Simulation summary

compound  symmetry  system  method  result  measured
AlLiRb$_2$F$_6$  P$\bar{3}$m1  (11$\bar{2}$0) in-plane biaxial strain of -2%  DFT-HSE06  lattice constant a 5.881 Å; lattice constant c 4.855 Å; density 3.589 g/cm³; mean distance to the nearest neighbour 2.052 Å; shortest distance from Rb to its first shell of neighbours 2.951 Å; longest distance from Rb to its first shell of neighbours 3.678 Å  -
In3Ga2N4As  R3m  +2.25% uniaxial strain along [0001]  DFT-r2SCAN  lattice constant a 3.528 Å; lattice constant c 45.07 Å; density 6.306 g/cm³; mean distance to the nearest neighbour 2.097 Å; shortest distance from N to its first shell of neighbours 1.931 Å; longest distance from N to its first shell of neighbours 2.205 Å  -
InBiO$_3$  R$\bar{3}$  -  DFT-r2SCAN  lattice constant a 5.831 Å; lattice constant c 14.60 Å; density 8.616 g/cm³; mean distance to the nearest neighbour 2.188 Å; mean distance from O to its 4 nearest neighbours 2.288 Å  -
Sn$_2$Cu$_2$Ca  C2/m  -  DFT-r2SCAN  lattice constant a 10.92 Å; lattice constant b 4.222 Å; lattice constant c 4.804 Å; density 6.361 g/cm³; mean distance to the nearest neighbour 2.668 Å; β of the conventional cell 107.5 °  a = 10.943, b = 4.222, c = 4.834 Å (diffraction, on the paper's own axes)
BiYO$_4$  P2/c  -  DFT-r2SCAN  lattice constant a 5.253 Å; lattice constant b 5.511 Å; lattice constant c 5.468 Å; density 7.616 g/cm³; mean distance to the nearest neighbour 2.091 Å; β of the conventional cell 94.50 °  -
alpha-V$_2$O$_5$  -  -  DFT-r2SCAN  lattice constant a 3.541 Å; density 3.386 g/cm³; mean distance to the nearest neighbour 1.687 Å; longest distance from V to its first shell of neighbours 2.029 Å  a = 11.512, b = 4.371, c = 3.564 Å (alpha, orthorhombic layered, Pmnm setting, X-ray diffraction, on the paper's own axes), density 3.35 g/cm³ (orthorhombic)
AgCaSeCl  R$\bar{3}$m  (0001) in-plane biaxial strain of +1.5%  HSE06+D3  lattice constant a 4.336 Å; lattice constant c 36.64 Å; density 4.381 g/cm³; mean distance to the nearest neighbour 2.764 Å; shortest distance from Se to its first shell of neighbours 2.734 Å; longest distance from Se to its first shell of neighbours 2.981 Å  -
VGeO4  I-4  -2% uniaxial strain along [001]  DFT-HSE06  lattice constant a 5.255 Å; lattice constant c 7.971 Å; density 2.830 g/cm³; mean distance to the nearest neighbour 1.748 Å; shortest distance from Ge to its first shell of neighbours 1.743 Å; longest distance from Ge to its first shell of neighbours 1.743 Å  -
K$_4$CsH$_5$  C2/m  (001) in-plane biaxial strain of -0.5%  DFT-r2SCAN  lattice constant a 13.56 Å; lattice constant b 4.070 Å; lattice constant c 10.14 Å; density 2.002 g/cm³; mean distance to the nearest neighbour 2.793 Å; shortest distance from Cs to its first shell of neighbours 3.048 Å  -
ZnMgO$_2$  P$\bar{4}$m2  pressurized to 4.5 GPa  DFT-r2SCAN  lattice constant a 3.209 Å; lattice constant c 4.451 Å; density 4.408 g/cm³; mean distance to the nearest neighbour 1.947 Å; shortest distance from Zn to its first shell of neighbours 1.964 Å; longest distance from Zn to its first shell of neighbours 1.964 Å  -
Y$_2$AsO$_2$  I4/mmm  -  DFT-r2SCAN  lattice constant a 3.772 Å; lattice constant c 12.78 Å; density 5.204 g/cm³; mean distance to the nearest neighbour 2.437 Å; mean distance from As to its 20 nearest neighbours 3.584 Å  -
W$_2$N$_3$  P6$_3$/mmc  -  rVV10  lattice constant a 2.934 Å; lattice constant c 15.49 Å; density 11.78 g/cm³; mean distance to the nearest neighbour 2.073 Å  a = 2.89, c = 15.286 Å
WYO$_4$  Cmmm  -  DFT-r2SCAN  lattice constant a 6.800 Å; lattice constant b 6.941 Å; lattice constant c 3.299 Å; density 7.182 g/cm³; mean distance to the nearest neighbour 1.998 Å; shortest distance from O to its first shell of neighbours 1.888 Å  -
ZnMg$_2$O$_3$  Cc  (001) in-plane biaxial strain of -1.2%  DFT-r2SCAN  lattice constant a 5.514 Å; lattice constant b 9.539 Å; lattice constant c 5.624 Å; density 3.853 g/cm³; mean distance to the nearest neighbour 1.957 Å; shortest distance from Zn to its first shell of neighbours 1.970 Å  -
AlGa$_2$N$_3$  P3m1  uniaxially strained by +3% along [0001]  DFT-r2SCAN  lattice constant a 3.139 Å; lattice constant c 7.958 Å; density 5.096 g/cm³; mean distance to the nearest neighbour 1.933 Å; shortest distance from N to its first shell of neighbours 1.917 Å; longest distance from N to its first shell of neighbours 2.001 Å  -
Zr2VMo  R-3m  -  DFT-PBEsol  lattice constant a 4.653 Å; lattice constant c 11.54 Å; density 7.579 g/cm³; mean distance to the nearest neighbour 2.853 Å  -
Sr$_3$SSe$_2$  P$\bar{3}$m1  uniaxially strained by +1% along [1$\bar{1}$00]  DFT-HSE06  lattice constant a 4.408 Å; lattice constant c 10.70 Å; density 4.203 g/cm³; mean distance to the nearest neighbour 3.085 Å; shortest distance from S to its first shell of neighbours 3.051 Å; longest distance from S to its first shell of neighbours 3.068 Å  -
Ni3Ge  I4/mmm  -  DFT-r2SCAN  lattice constant a 3.607 Å; lattice constant c 6.787 Å; density 9.354 g/cm³; mean distance to the nearest neighbour 2.476 Å  -
GaB$_2$P$_2$Sb  P3m1  pressurized to 10 GPa  DFT-r2SCAN  lattice constant a 3.502 Å; lattice constant c 8.704 Å; density 4.939 g/cm³; mean distance to the nearest neighbour 2.067 Å; shortest distance from Ga to its first shell of neighbours 2.220 Å; longest distance from Ga to its first shell of neighbours 2.282 Å  -
VSe$_2$  R3m  pressurized to 1 GPa  r2SCAN+D3(BJ)  lattice constant a 3.317 Å; lattice constant c 18.69 Å; density 5.843 g/cm³; mean distance to the nearest neighbour 2.481 Å; shortest distance from V to its first shell of neighbours 2.480 Å; longest distance from V to its first shell of neighbours 2.484 Å  -
LuLaO$_3$  Pnma  (001) in-plane biaxial strain of -1%  DFT-r2SCAN  lattice constant a 5.949 Å; lattice constant b 8.289 Å; lattice constant c 5.867 Å; density 8.309 g/cm³; mean distance to the nearest neighbour 2.233 Å; shortest distance from Lu to its first shell of neighbours 2.195 Å  -
Al$_3$InP$_3$Sb  Pmm2  (001) in-plane biaxial strain of -1.5%  DFT-HSE06  lattice constant a 4.003 Å; lattice constant b 4.004 Å; lattice constant c 11.67 Å; density 3.644 g/cm³; mean distance to the nearest neighbour 2.435 Å; shortest distance from Sb to its first shell of neighbours 2.596 Å  -
MgHg4Se4Te  I-4m2  +3.6% biaxial strain in the (001) plane  DFT-r2SCAN  lattice constant a 4.582 Å; lattice constant c 28.90 Å; density 6.953 g/cm³; mean distance to the nearest neighbour 2.689 Å; shortest distance from Se to its first shell of neighbours 2.609 Å; longest distance from Se to its first shell of neighbours 2.713 Å  -
MoTa$_2$Se$_4$Te$_2$  P3m1  -  rVV10  lattice constant a 3.523 Å; lattice constant c 20.70 Å; density 7.682 g/cm³; mean distance to the nearest neighbour 2.678 Å; shortest distance from Ta to its first shell of neighbours 2.640 Å; longest distance from Ta to its first shell of neighbours 2.642 Å  -
Zn$_4$CdSe$_4$Te  R3m  pressurized to 2 GPa  DFT-r2SCAN  lattice constant a 4.066 Å; lattice constant c 50.65 Å; density 5.615 g/cm³; mean distance to the nearest neighbour 2.471 Å; shortest distance from Te to its first shell of neighbours 2.600 Å; longest distance from Te to its first shell of neighbours 2.718 Å  -
AlGa$_2$HgY  F222  -  DFT-r2SCAN  lattice constant a 5.953 Å; lattice constant b 5.962 Å; lattice constant c 11.24 Å; density 7.592 g/cm³; mean distance to the nearest neighbour 2.656 Å; mean distance from Hg to its 8 nearest neighbours 2.818 Å  -
SnAgPd$_2$  Fm$\bar{3}$m  -  DFT-r2SCAN  lattice constant a 6.442 Å; density 10.91 g/cm³; mean distance to the nearest neighbour 2.790 Å  -
CdAl2SnO6  P-3m1  -  r2SCAN+D3(BJ)  lattice constant a 3.145 Å; lattice constant c 13.47 Å; density 5.481 g/cm³; mean distance to the nearest neighbour 1.901 Å  -
AlLaSeS  Pm  (001) in-plane biaxial strain of +1.6%  DFT-HSE06  lattice constant a 4.298 Å; lattice constant b 4.165 Å; lattice constant c 5.720 Å; density 4.766 g/cm³; mean distance to the nearest neighbour 2.596 Å; shortest distance from La to its first shell of neighbours 3.067 Å  -
Al$_3$GaN$_4$  I$\bar{4}$2m  -  DFT-PBEsol  lattice constant a 4.407 Å; lattice constant c 8.812 Å; density 4.011 g/cm³; mean distance to the nearest neighbour 1.900 Å  -
Zn$_2$CdS$_3$  Cc  pressurized to 2 GPa  DFT-r2SCAN  lattice constant a 6.727 Å; lattice constant b 11.71 Å; lattice constant c 6.698 Å; density 4.521 g/cm³; mean distance to the nearest neighbour 2.345 Å; shortest distance from Zn to its first shell of neighbours 2.307 Å  -
CuV2O6  P-1  -  DFT-HSE06  lattice constant a 3.597 Å; lattice constant b 5.068 Å; lattice constant c 6.794 Å; density 3.668 g/cm³; mean distance to the nearest neighbour 1.718 Å; shortest distance from V to its first shell of neighbours 1.629 Å  a = 3.543 Å (diffraction, on the paper's own axes)